First-principles data

Rb3SrZn2F9 in P-3m1 by r2SCAN → volume 16 Å³ per atom
K2TeF7 in C2/c by r2SCAN → volume 16 Å³ per atom
Li4Ba in P63/mmc by r2SCAN → volume 31 Å³ per atom [experiment: volume = 30.88 Å³/atom (293 K, diffraction)]
La2Rh4P3 in I-4m2 by r2SCAN → volume 18 Å³ per atom
Cs4HSeCl in I4mm by r2SCAN+rVV10 → volume 39 Å³ per atom
Sc3MgCo2 in P4/mmm by r2SCAN → volume 18 Å³ per atom
WFe4Ru in F-43m by r2SCAN → volume 13 Å³ per atom
TlZnScCl6 in P-31c by r2SCAN+rVV10 → volume 27 Å³ per atom